## GdAl2 (P6/mmm)
GGA-PBEsol results
net moment: 2.36 μB per atom
measured: GdAl2 (phase not stated): saturation moment per atom 2.37 μB (4.2 K)

## BaMg₂Co (Cmcm, #63)
optB86b-vdW results
net moment: 0.05 μB per atom

## MnCu4ZnInGa (P4/mmm), 1 + 1 superlattice
GGA-PBEsol results
net moment: 0.42 μB per atom

## Gd4BiSbO4 (P4/mmm), 1 + 1 superlattice
GGA-PBEsol results
net moment: 2.79 μB per atom

## ordered Fe₂Rb₀.₅K₀.₅Se₂ (P4/mmm, #123), 1 + 1 superlattice
HSE06 hybrid DFT results
net moment: 1.40 μB per atom

## UAsS (P4/nmm)
OFR2 results
net moment: 0.77 μB per atom
measured: saturation moment per atom 0.39 μB (4.2 K, spontaneous moment from easy-axis magnetisation)

## TiCo₂Pt (P4/mmm, #123)
WC results
net moment: 0.00 μB per atom

## D03 Fe3Ga (Fm-3m)
LDA (VWN) results
net moment: 1.42 μB per atom

## Nb₂CoIrNi₈ (P-4m2, #115), 1 + 1 superlattice
MS-B86bl results
net moment: 0.34 μB per atom

## CuCo₂Sn (P4/mmm, #123)
vdW-DF2 results
net moment: 0.38 μB per atom

## Co₂NiCuIn₄ (Pmm2, #25)
HSE06 hybrid DFT results
net moment: 0.42 μB per atom

## Hf2Ti2Fe3Ir (P4mm), 2 + 2 superlattice
PBEsol+SOC results
remark: doubtful
net moment: 0.09 μB per atom

## MnCuCo₄Sn₂ (P4/mmm, #123), 1 + 1 superlattice
r²SCAN+SOC results
net moment: 0.96 μB per atom

## CrRu₃Zn₂ (P4/mmm, #123)
r2SCAN meta-GGA results
net moment: 0.37 μB per atom

## Ti₁₀VCr (P-62m, #189), 2 + 2 superlattice
GGA-PBEsol results
net moment: 0.16 μB per atom

## CsGdSeS (P2/m), 1 + 1 superlattice
TASK results
net moment: 1.75 μB per atom

## IrNi₄ (I4/m, #87)
GGA-PBEsol results
remark: doubtful
net moment: 0.25 μB per atom

## B2 NdHg
LDA+U results
remark: doubtful: the run may have ended in a false, metastable or unconverged electronic or spin state
net moment: 2.06 μB per atom

## Li2MnBr2Cl2 (Cmmm), 1 + 1 superlattice
WC results
net moment: 0.71 μB per atom

## CrMnAsP (Pm, #6), 1 + 1 superlattice
HSE12 results
net moment: 1.11 μB per atom

## MnFeNi4Ga2 (P4/mmm)
vdW-DF-cx results
net moment: 0.90 μB per atom

## Mn₂SSe₂, isolated sheet
r²SCAN+rVV10 results
net moment: 1.60 μB per atom

## CoNi (P4/mmm, #123), 3 + 3 superlattice
GGA-PBEsol results
net moment: 1.09 μB per atom
measured: Co0.5Ni0.5 (alloy, Fm-3m): saturation moment per atom 1.14 μB

## CaCoAuSiGe (P-4m2), 2 + 2 superlattice
GGA-PBEsol results
net moment: 0.23 μB per atom

## NpAl₂ (P6/mmm, #191)
HSE06 hybrid DFT results
net moment: 1.50 μB per atom
measured: NpAl2 (Fd-3m): saturation moment per atom 0.4033 μB (bulk magnetization)

## MnCrB2 (I-4m2), 1 + 1 superlattice
GGA-PBEsol results
net moment: 0.37 μB per atom

## Sc₄Os₃Ru₃Co₂ (R-3m, #166), 1 + 1 superlattice
HSE06 hybrid DFT results
remark: doubtful: the cells may be in different spin or electronic states, so their differences needn't come from the stated change
net moment: 0.16 μB per atom

## CeAgOS (P4/nmm)
r2SCAN meta-GGA results
net moment: 0.25 μB per atom

## Co₄Ag₂AlSn (P4/mmm, #123), 1 + 1 superlattice
HSE06 hybrid DFT results
net moment: 0.83 μB per atom

## Pt4CoNi (P4/mmm), 1 + 1 superlattice
DFT-LDA results
net moment: 0.61 μB per atom

## Co4CuAg (P4/nmm), 2 + 2 superlattice
r2SCAN meta-GGA results
net moment: 1.17 μB per atom

## TiCrAu₁₀ (Pmmm, #47), 1 + 1 superlattice
GGA-PBEsol results
net moment: 0.36 μB per atom